First-principles data

When pyrochlore Lu₂Mn₂O₇ is calculated with r²SCAN, the largest atomic moment is 2.57 μB, the magnetisation is 0.59 T and the lead of parallel spins over the best other order is 1 meV per magnetic atom. Measurements on it find a saturation moment per atom of 0.4727 μB (powder, 5 K, magnetization versus field). When VTe2 (C2/m) is calculated with r²SCAN+rVV10 (remark: the magnetic order is undecided), the largest atomic moment is 1.55 μB, the magnetisation is 0.20 T, the size of the spin polarisation at Fermi level is 57 % and the lead of parallel spins over the best other order is 2.4 meV per magnetic atom. When F4 Mn1 Sn1 (P1̄) is calculated with r²SCAN+U, the largest atomic moment is 4.25 μB, the magnetisation is 0.00 T and the lead of parallel spins over the best other order is -10 meV per magnetic atom. When Al3 Mn1 Ru2 (P4/mmm) is calculated with r²SCAN, the largest atomic moment is 3.62 μB, the magnetisation is 0.00 T, the size of the spin polarisation at Fermi level is 0.00 % and the lead of parallel spins over the best other order is -75 meV per magnetic atom. We ran r²SCAN on Fe2 W1 (I4/mmm) and found that its largest atomic moment is 2.41 μB, its magnetisation is 1.25 T, its size of the spin polarisation at Fermi level is 24 % and its lead of parallel spins over the best other order is 64 meV per magnetic atom. When cobalt dioxide (CoO₂) (C2/m) is calculated with r²SCAN+U+rVV10, the largest atomic moment is 0.86 μB, the magnetisation is 0.00 T and the lead of parallel spins over the best other order is -11 meV per magnetic atom. When La2 O1 (Fd3̄m) is calculated with r²SCAN, the largest atomic moment is 0.12 μB, the magnetisation is 0.18 T and the size of the spin polarisation at Fermi level is 9 %. We ran r²SCAN+U on Na1 O8 V4 (Cm) and found that its largest atomic moment is 1.38 μB, its magnetisation is 0.40 T and its lead of parallel spins over the best other order is 4 meV per magnetic atom. When Al2VSe4 (P-3m1) is calculated with r²SCAN+rVV10, the largest atomic moment is 2.41 μB, the magnetisation is 0.00 T and the lead of parallel spins over the best other order is -51 meV per magnetic atom. When Mn1 O11 P4 (P1̄) is calculated with r²SCAN+U (remark: the magnetic order is undecided), the largest atomic moment is 4.27 μB, the magnetisation is 0.00 T and the lead of parallel spins over the best other order is 0.0 meV per magnetic atom. When O1 V8 (P4₂/mnm) is calculated with HSE06, the largest atomic moment is 1.24 μB and the magnetisation is 0.11 T. When Ba2 Cu1 Hg1 O5 Tl1 (I4mm) is calculated with r²SCAN, the largest atomic moment is 0.60 μB, the magnetisation is 0.00 T and the size of the spin polarisation at Fermi level is 0.00 %. When Ba3 O8 Ti3 (P1̄) is calculated with r²SCAN+U, the largest atomic moment is 0.64 μB, the magnetisation is 0.00 T and the lead of parallel spins over the best other order is -68 meV per magnetic atom. We ran r²SCAN on Au3 Fe1 (P4/mmm) and found that its largest atomic moment is 3.26 μB, its magnetisation is 0.00 T, its size of the spin polarisation at Fermi level is 0.00 % and its lead of parallel spins over the best other order is -66 meV per magnetic atom. In the lab, Au3 Fe1 (alloy, Fm-3m) shows an ordered moment of 3 μB (for Fe, SQUID magnetometry) and a saturation moment per atom of 0.725 μB. When MnCo2Ga3 (P4/mmm) is calculated with r²SCAN, the largest atomic moment is 3.35 μB, the magnetisation is 0.00 T, the size of the spin polarisation at Fermi level is 0.00 % and the lead of parallel spins over the best other order is -10 meV per magnetic atom. When Al4 Co5 Mn1 (R3̄m) is calculated with r²SCAN (remark: the magnetic order is undecided), the largest atomic moment is 3.23 μB, the magnetisation is 0.00 T, the size of the spin polarisation at Fermi level is 0.00 % and the lead of parallel spins over the best other order is -3 meV per magnetic atom.